Simulation summary

HSE06+D3(BJ) gives Br4ClIZr2 in Amm2, no. 38 (remark: doubtful: the cells may differ in a second way, such as a distortion that only some of them made, so their differences needn't come from the stated change) a theoretical band gap of 1.01 eV.

r²SCAN gives Ge substituting for C (site 3 of 8) in Ti3Si5C8 in Pm (1 in 16) a substitution energy of 3.76 eV.

r²SCAN predicts that the (100) surface of LuPd2Si in Pnma, no. 62 (t_film = 10.7 Å) has a theoretical band gap of 0.00 eV.

SevenNet-0 (machine-learned potential) predicts that neutral antisite palladium on the chromium sublattice in CrNiPdPt in F222, no. 22 (pure-element reservoirs, 32-atom supercell) has a defect formation energy of 0.42 eV.

GGA-PBEsol gives a neutral strontium vacancy in B2MnO6Sr in R-3, no. 148 (pure-element reservoirs, 40-atom supercell) a defect formation energy of 9.71 eV.

PBEsol+DMFT gives a (0001) film of Co3Ti (around 8 angstroms thick, outermost titanium swapped out for tantalum) a theoretical band gap of 0.00 eV.

r²SCAN predicts that substitutional platinum on the titanium site in Ni4Ti3 in R-3, no. 148 (on 1 of 12 sublattice sites) has a density of states within about 0.4 eV of the Fermi level of 0.752 states/eV per atom.

GGA-PBEsol predicts that the (100) surface of TaW6 in I4/mmm, no. 139 (t_film = 6.3 Å) has a surface energy of 4.27 J/m2.

r²SCAN+SOC predicts that Au3BaGe in I4mm, no. 107 has a density of states within about 0.2 eV of the Fermi level of 0.402 states/eV per atom.

GGA-PBEsol predicts that Co3Cu2 in R-3m, no. 166 has a transverse speed of sound in a polycrystal of 3.185 km/s and an elastic Debye temperature of 479.5 K.

r²SCAN predicts that substitutional antimony on the tin site (3-fold site) in Ge2SSn2Te3 in R3m, no. 160 (on 1 of 8 sublattice sites) has a lattice constant a of 4.256 Å, a lattice constant c of 43.83 Å, a mean distance from the doped site to its 3 nearest neighbours of 2.592 Å and a change in volume per atom of -0.232 %.

GGA-PBEsol predicts that the (010) surface of SeTi3 in Cmcm, no. 63 (t_film = 9.4 Å) has a theoretical band gap of 0.00 eV.

r²SCAN gives substitutional vanadium on the ruthenium site in marcasite-type N2Ru (on 1 of 8 sublattice sites) (remark: doubtful) a substitution energy of -1.75 eV.

HSEsol gives Au2CoZn5 in I4/mmm, no. 139 a density of states within about 0.2 eV of the Fermi level of 0.258 states/eV per atom.

GGA-PBEsol predicts that the (100) surface of CaAuBi2 in I4/mmm (11.7 Å film) has a work function of 3.92 eV.

r²SCAN gives the (110) surface of NiAs-type IrSn (t_film = 10.4 Å) a density of states within about 0.2 eV of the Fermi level of 0.368 states/eV per atom.

r²SCAN+SOC gives NbSeI in F-43m (remark: doubtful: it includes the strain energy of another functional's geometry) an energy of formation of -0.95 eV/atom.

r²SCAN+SOC gives substitutional germanium on the aluminum site in AlRu4Ta3 in P4/mmm, no. 123 (on 1 of 4 sublattice sites) a density of states within about 0.4 eV of the Fermi level of 0.513 states/eV per atom.

GGA-PBEsol predicts that substitutional platinum on the palladium site in Pd2ScZn3 in P6/mmm, no. 191 (16.7% Pt substitution) has a density of states within about 0.4 eV of the Fermi level of 0.547 states/eV per atom.

r²SCAN gives the (010) surface of KRbSe5 in Cm, no. 8 (t_film = 12.6 Å) a theoretical band gap of 1.06 eV.

PET-MAD-S 1.6 (machine-learned potential) predicts that CuAg5As2S8 in C2 has an energy of formation of -0.19 eV/atom.

optB88-vdW gives substitutional tellurium on the bromine site (next to 2 K, 3 Rb and 1 Tl) in Br4KRb2Tl in P2/m, no. 10 (on 1 of 16 sublattice sites) (remark: doubtful: it includes the strain energy of another functional's geometry) a substitution energy of 3.30 eV.

PET-OMat-S (machine-learned potential) predicts that AgAuCaY in F-43m, no. 216 (remark: without LO-TO splitting) has a top optical phonon of 190 cm-1.

r²SCAN gives substitutional calcium on the lithium site (9-fold site) in LiP in P21/c, no. 14 (on 1 of 32 sublattice sites) a substitution energy of 0.30 eV.

HSE06 predicts that NbB2 in P63/mmc has a density of states within about 0.4 eV of the Fermi level of 0.091 states/eV per atom.

r²SCAN gives the (0001) surface of Bi2Mg3 in R-3c, no. 167 (t_film = 11.5 Å) an ionization energy of 5.37 eV.

HSE06 gives substitutional silicon on the oxygen site in magnetite (Fe3O4) in Fd-3m, no. 227 (6.25% Si substitution) a density of states within about 0.4 eV of the Fermi level of 0.028 states/eV per atom, a spin polarisation near the Fermi level of -99.28 %, a net spin moment of the cell of 46 μB and a largest spin moment on one atom of 4.126 μB.

GGA-PBEsol gives the (100) surface of CrCuO3SSr2 in P4/nmm, no. 129 (t_film = 7.7 Å) an electron affinity of 2.47 eV.

PBEsol+D3(BJ) gives BaF6Pb in R-3, no. 148 (remark: doubtful) a hole mass (harmonic mean over directions) of 5.532 m_e.

r²SCAN gives Ba3W2O9 in R-3c a volume of 14.9 Å³/atom. Experimentally, it has a volume of 14.77 Å³/atom (diffraction).

r²SCAN gives O6RuSnSr2 in C2/m, no. 12 a density of 6.360 g/cm³, a mean distance to the nearest neighbour of 2.104 Å, a lattice constant a of 9.792 Å, a lattice constant b of 5.619 Å, a lattice constant c of 5.711 Å and a β of the conventional cell of 125.3 °.

HSE06 predicts that the (001) surface of I5KRb4 in I4/mmm, no. 139 (t_film = 18.1 Å) has an ionization energy of 6.27 eV.